Computed values

## trirutile MgBi2O6, +2% biaxial strain in (001), no Poisson relaxation
HSE06 results
calculated E_gap: 0.86 eV
measured: unstrained MgBi2O6 (P42/mnm): band gap = 1.8 eV (powder, optical band gap)

## KNaSrCaI6 [R3]
HSE06 results
calculated E_gap: 5.20 eV

## Cr2Pt2AgAu3 [Fmmm]
HSE06 results
calculated E_gap: 0.00 eV

## orthorhombic TlGaTe2 [Ama2, #40], lattice parameters set to CsGaTe2 values
HSEsol results
calculated E_gap: 1.46 eV
measured: unstrained TlGaTe2 (I4/mcm): band gap = 1.2 eV (indirect)

## cubic Co2AlGe [Fm-3m, #225]
LDA results
calculated E_gap: 0.00 eV

## trigonal AgSnGaF6 [P3, #143], +1.5% equibiaxial strain in (0001)
DD-RSH-CAM results
calculated E_gap: 6.72 eV

## monoclinic ordered Hg0.25Zn0.75S0.25Se0.75 [Cm, #8], +2.4% biaxial strain in (001), no Poisson relaxation
HSE06 results
calculated E_gap: 1.46 eV

## YCoZn4 [F-43m], at 10 GPa
PBE0 results
calculated E_gap: 0.72 eV

## tetragonal Ca2IrZnC [P4/mmm, #123], under 10 GPa pressure
HSE06 results
calculated E_gap: 0.00 eV

## rhombohedral Au2BiSe [R-3m, #166]
HSE06 results
calculated E_gap: 0.00 eV

## monoclinic Sb2SSeTe [C2/m, #12]
PBEsol+D3(BJ) results
calculated E_gap: 0.00 eV

## Sc2Pd3Ag [P4mm], +2% biaxial strain in the (001) plane
HSE06 results
calculated E_gap: 0.00 eV

## tetragonal Sr2Pd3ZnGa4 [P-4m2, #115]
HSE06 results
calculated E_gap: 0.00 eV

## orthorhombic BaCdMnO4 [Fmm2, #42]
HSE06 results
calculated E_gap: 1.99 eV

## triclinic ordered Hg0.5Zn0.5Se0.125S0.125Te0.75 [P1, #1], +3.6% biaxial strain in (001), no Poisson relaxation
HSE06 results
calculated E_gap: 0.41 eV

## orthorhombic CH4N2S [Pmc2_1, #26], under 4 GPa pressure
HSE06+D3 results
calculated E_gap: 4.24 eV

## tetragonal Ni5AlSe2 [I4/mmm, #139], +2.25% equibiaxial strain in (001)
LDA results
calculated E_gap: 0.00 eV

## orthorhombic V2WO8 [Cmm2, #35], +1% biaxial strain in (001), no Poisson relaxation
LAK results
calculated E_gap: 1.33 eV

## monoclinic TlInCl6 [C2, #5], -3.6% equibiaxial strain in (001)
PBEsol+D3(BJ) results
calculated E_gap: 2.61 eV

## monoclinic Co2NiCu2Al5 [Cm, #8], lattice parameters set to Ru2NiCu2Al5 values
optB86b-vdW results
calculated E_gap: 0.00 eV

## tetragonal Pt2Ni2AgRu3 [I4mm, #107]
HISS results
calculated E_gap: 0.00 eV

## C6H8N2O2 [P21/c], at 6 GPa
r²SCAN+D3(BJ) results
calculated E_gap: 2.11 eV

## orthorhombic Lu3NbO7 [Pnma, #62]
HSE06 results
calculated E_gap: 4.54 eV
measured: Lu3NbO7 (alloy, Fm-3m): band gap = 3.8 eV (absorption edge in optical transmission)

## monoclinic CCl3F3Si [C2/m, #12], under 3 GPa pressure
HSE12 results
calculated E_gap: 8.19 eV